Calculated properties

[r²SCAN] BaMn₇O₁₂ (Pm, #6): average volume per atom = 12.7 A^3/atom
[a learned potential, on a structure that the potential relaxed and DFT didn't] Bi₂HgOF₆ (C2/c, #15): V_MLIP (MLIP-relaxed geometry, not DFT-relaxed) = 15.84 A^3/atom, MLIP formation energy (MLIP-relaxed structure, no DFT relaxation) = -1.882 eV per atom, energy relative to competing phases from a machine-learning potential, on a geometry optimized with the potential but not with DFT = 108 meV per atom
[r2SCAN+U] AgCdCrF₅ (Pmmm, #47): ρ = 4.27 g/cm^3, energy relative to competing phases = 359 meV per atom
[r²SCAN] Pd₂Cu₃Zn₂ (R3̄m, #166): net magnetization = 0.00 μB per atom
[DD-r2SCANH with spin-orbit coupling] NaMg₃InTe₅ (C222₁, #20): DD-r²SCANH Eg(min. direct) − Eg(fundamental) = 0.00 eV
[r2SCAN+rVV10] PdBrCl (C2/m): ΔEf = -0.52 eV per atom
[r²SCAN] KCuMnF₆ (Pccm, #49): maximum local magnetic moment = 3.22 Bohr magnetons, magnetization = 0.00 T, min(E_non-FM) − EFM = -102 meV per magnetic atom
[r²SCAN] Pb₂ZnOsO₆ (C2/m, #12): ΔEf = -1.26 eV per atom
[r2SCAN+rVV10] diamminenickel(II) iodide (C2/m, #12): net magnetization = 0.00 μB per atom
[r2SCAN+rVV10] CoTiO₂(OH)₃ (Cm, #8): theoretical bandgap energy = 1.99 eV
[r2SCAN+D4] (H₃O)HS₂O₃Cl₄ (P2₁, #4): average volume per atom = 18.6 A^3/atom
[PBE0] Fe2O(PO4) (I41md): theoretical bandgap energy = 1.92 eV
[PBE] Sr₂Sn (Fm3̄m, #225): average volume per atom = 43.3 A^3/atom [experimental value: Sr2Sn (Pnma): volume 37.95 Å³/atom (diffraction)]
[r2SCAN+rVV10] RaBr2 (P-62m): average volume per atom = 35.8 A^3/atom
[HSEsol] CsTlCa₂Br₆ (Fm3̄m, #225): theoretical bandgap energy = 4.52 eV
[PBEsol] Mg₃WN₄ (Pmn2₁, #31): theoretical bandgap energy = 3.57 eV